DFT results

formula, space group, case, theory, result, experiment
rhombohedral Cr3GaMg2S8, R-3m, -, DFT-r2SCAN, bulk modulus 87 GPa, -
monoclinic HfPa5, C2/m, -, DFT-r2SCAN, volume 24.1 Å³ per atom, -
BaTa4O6, P4/mmm, -, r²SCANh, net moment 0.00 μB per atom, -
cubic S2Sn, Fd-3m, -, DFT-HSE06, calculated least direct gap 2.16 eV; calculated band gap with spin-orbit coupling 2.01 eV, "S2Sn (CdI2 type, P-3m1): smallest direct gap 2.88 eV (single crystal, forbidden direct transitions, optical absorption); S2Sn (P-3m1): band gap 2.34 eV (indirect absorption edge at 5-300 K)"
orthorhombic GaMnTiZn, Pmmm, -, DFT-r2SCAN, net moment 0.00 μB per atom, -
(101) tetragonal As3In4Se surface, I-42m, -, r²SCAN+rVV10, surface energy 0.45 J/m², -
orthorhombic CaCu3Y, Cmcm, "wavelength: 633, thickness: 10", "r²SCAN, from the optical spectrum", plasma energy of the free electrons 4.28 eV, -
rhombohedral In2O6SnZn, R3, -, DFT-HSE06, calculated band gap 3.02 eV, -
rhombohedral Al3CrO6, R3, -, DFT-r2SCAN, net moment 0.00 μB per atom, -
Ti3SiO, Cmcm, -, "a learned potential, Reuss's bound at 300 K, on a structure that the potential relaxed and DFT didn't", Reuss bulk modulus at 300 K by a learned potential 171.2 GPa, -
bridgmanite (MgO3Si), Pnma, "temperature: 300, grain: 1000", DFT-HSE06, lattice thermal conductivity in its best direction at 300 K by the Boltzmann equation in HSE06 16.54 W/(m K); mean lattice thermal conductivity with one isotope of each element at 300 K by the Boltzmann equation in HSE06 16.29 W/(m K); share of the heat-carrying phonons' scattering that is by four-phonon collisions at 300 K by the Boltzmann equation in HSE06 7.3 %; free path beyond which half of the heat is carried at 300 K by the Boltzmann equation in HSE06 49.8 nm; lattice thermal conductivity along a at 300 K by the Boltzmann equation in HSE06 15.20 W/(m K); lattice thermal conductivity along b at 300 K by the Boltzmann equation in HSE06 16.32 W/(m K), "thermal conductivity 5.1 W/(m K) (perovskite, 300 K, dense body)"
TiSi2-type Ge2Ti, -, -, r²SCAN with the coupling to phonons, "Sommerfeld coefficient γ in r2SCAN, with any correction for spin-orbit coupling 2.95 mJ/(mol K²)", -